Formula & Space group & System & Functional & Remark & Result & experiment \\
\hline
tetragonal KLaTi$_{2}$O$_{6}$ & No. 123 & neutral O monovacancy ($\mathrm{V_{O}}$) (site 2 of 3), 40-atom cell, from the pure elements & MACE-MPA-0 (machine-learned potential) & - & formation energy 4.61 eV & - \\
orthorhombic Ru$_{11}$Pt & No. 25 & Fe substitutional on Ru ($\mathrm{Fe_{Ru}}$) (site 1 of 7), 9.09% Fe & GGA-PBEsol & - & DOS within ~0.4 eV of E$_{F}$ 0.947 states/eV per atom; DOS spin polarization near E$_{F}$ 3.02 %; total spin magnetic moment of the cell 1.949 μB; largest atomic spin magnetic moment 2.214 μB & - \\
tetragonal NbZrO$_{4}$ & No. 115 & In substitutional on Nb ($\mathrm{In_{Nb}}$), under -2.4% of biaxial strain in the (001) plane, 1 in 4 & MACE-MPA-0 (machine-learned potential) & - & substitution energy E$_{sub}$ 0.48 eV & - \\
(010) orthorhombic CoB$_{4}$ surface & No. 58 & 8.0 Å film & GGA-PBEsol & - & calculated band gap 0.00 eV & - \\
(100) orthorhombic Co$_{2}$NiSi$_{6}$ surface & No. 71 & 5.6 Å film & LDA & - & work function Φ 5.06 eV & - \\
monoclinic Ag$_{3}$Al$_{4}$ & No. 12 & - & GGA-PBEsol & - & length of lattice vector a 12.33 Å; length of lattice vector b 2.966 Å; c-axis lattice parameter 6.682 Å; mass per unit volume 6.317 g/cm³; mean distance to the closest neighbouring atom 2.729 Å; conventional-cell β 111.8 degrees & - \\
A15 Zr$_{3}$Au & No. 223 & neutral Zr monovacancy ($\mathrm{V_{Zr}}$), 32-atom cell & GGA-PBE & - & DOS within ~0.4 eV of E$_{F}$ 1.090 states/eV per atom & - \\
orthorhombic La$_{3}$Ag$_{2}$Au$_{2}$Sn$_{4}$ & No. 44 & - & GGA-PBEsol & - & average distance from Au to its 5 nearest neighbors 2.822 Å & - \\
orthorhombic Sc$_{5}$InN$_{6}$ & No. 65 & - & r²SCAN & - & calculated largest E$_{g}$ near the Fermi energy 0.781 eV; calculated electronic gap between occupied and empty levels 0.781 eV & - \\
r-BN & - & two-dimensional structure, 3 layers & LDA (VWN) & - & calculated min. direct gap 4.219 eV & BN (hexagonal (h-BN), P63/mmc): smallest direct gap = 6.4 eV (film, 300 K, photocurrent spectroscopy) \\
monoclinic Hf$_{2}$Ti$_{2}$CN & No. 6 & - & PET-OMAD-S (machine-learned potential) & - & B$_{0}$ 181 GPa & - \\
rhombohedral CdZnTe$_{2}$ & No. 160 & - & GGA-PBE & - & formation energy from the elements -0.44 eV atom⁻¹ & - \\
monoclinic Hf$_{5}$Zr$_{3}$C$_{2}$N$_{6}$ & No. 6 & - & PET-OMAD-S (machine-learned potential) & - & volume per atom 11.8 Å3/atom & - \\
6H-PbI2 & P3m1 & - & PBE+D3(BJ) & - & calculated band gap 2.19 eV & PbI2 (P-3m1): band gap = 2.4 eV \\
Heusler FeCo2Ge & Fm-3m & (110) surface, 4.0 Å film & GGA-PBEsol & - & specific surface energy 1.97 J m-2 & - \\
monoclinic Ge$_{2}$Sb$_{2}$Te$_{5}$ & No. 8 & In substitutional on Ge ($\mathrm{In_{Ge}}$) (site 2 of 2), 1 in 8 & rev-vdW-DF2 & doubtful: it includes the strain energy of another functional's geometry & substitution energy E$_{sub}$ -0.34 eV & - \\
(100) tetragonal K$_{5}$Ba$_{2}$Sb$_{3}$ surface & No. 139 & 8.7 Å film & PET-MAD-S 1.6 (machine-learned potential) & - & specific surface energy 0.37 J m-2 & - \\
rhombohedral Ga$_{2}$NP & No. 160 & O substitutional on N ($\mathrm{O_{N}}$), 1 in 7 & GGA-PBEsol & - & substitution energy E$_{sub}$ -1.82 eV & - \\
monoclinic Mg$_{4}$ZnO$_{5}$ & No. 12 & - & GGA-PBEsol & - & formation energy from the elements -2.50 eV atom⁻¹ & - \\
SnGeSb4Te8 & P2/m & sheet, 1 layer & LDA & - & VBM depth below vacuum 4.99 eV & - \\
ferroelectric LiTaO3 & R3c & (11-20) surface, 7.8 Å film & GGA-PBEsol & - & calculated min. direct gap 3.130 eV & bulk LiTaO3 (R3c): smallest direct gap = 4.9 eV (298 K) \\
(11$\bar{2}$0) rhombohedral Al$_{2}$O$_{3}$ surface & No. 160 & 6.0 Å film & HSE06 & - & calculated band gap 5.76 eV & bulk Al2O3 (phase not stated): band gap = 8.8 eV \\
CsTlI2 & P-3m1 & (10-10) surface, 18.0 Å film & GGA-PBE & - & calculated min. direct gap 2.942 eV & - \\
trigonal BAlN$_{2}$ & No. 156 & - & MS2 & - & calculated min. direct gap 5.379 eV & - \\
InGa2Al2As5 & R3m & - & revPBE & - & calculated band gap 0.64 eV & - \\
Ba5Si3 & P4/ncc & - & vdW-DF-C09 & - & DOS within ~0.4 eV of E$_{F}$ 0.591 states/eV per atom & - \\
tetragonal Al$_{5}$P$_{3}$Sb$_{2}$ & No. 119 & neutral Al monovacancy ($\mathrm{V_{Al}}$) (site 1 of 3), 30-atom cell, from the pure elements & GGA-PBEsol & - & formation energy 2.75 eV & - \\
(11$\bar{2}$0) rhombohedral MgZnO$_{2}$ surface & No. 166 & 6.0 Å film & PBE0@PBE & - & calculated min. direct gap 3.512 eV & MgZnO2 (alloy, P63mc): band gap = 4.5 eV (film) \\
rutile GeO$_{2}$ & - & Ag substitutional on Ge ($\mathrm{Ag_{Ge}}$), 25% Ag & GGA-PBE & - & length of lattice vector a 4.610 Å; c-axis lattice parameter 2.963 Å; mean dopant–neighbour distance over the 6 closest atoms 2.053 Å; lattice volume change on a per-atom basis 7.591 % & - \\
β-tin Si & I41/amd & (001) surface, 7.2 Å film & r²SCAN & doubtful: it includes the strain energy of another functional's geometry & specific surface energy 0.97 J m-2 & Si (Fd-3m): surface energy = 1.24 J/m² \\
orthorhombic LaSO & No. 64 & N substitutional on S ($\mathrm{N_{S}}$), 25% N & AM05 & doubtful: the moment doesn't fit the electron count, so bands are partly filled on this k-mesh & calculated largest E$_{g}$ near the Fermi energy 0.731 eV; calculated electronic gap between occupied and empty levels 0.000 eV & LaSO (Cmce): optical gap = 2.56 eV (the onset of absorption within the sulphur pairs, at an unstated temperature, by diffuse reflectance, on a powder) \\
orthorhombic In$_{3}$AlN$_{3}$Sb & No. 25 & neutral Sb antisite on the Al site ($\mathrm{Sb_{Al}}$), 32-atom cell & GGA-PBEsol & - & DOS within ~0.4 eV of E$_{F}$ 0.150 states/eV per atom & - \\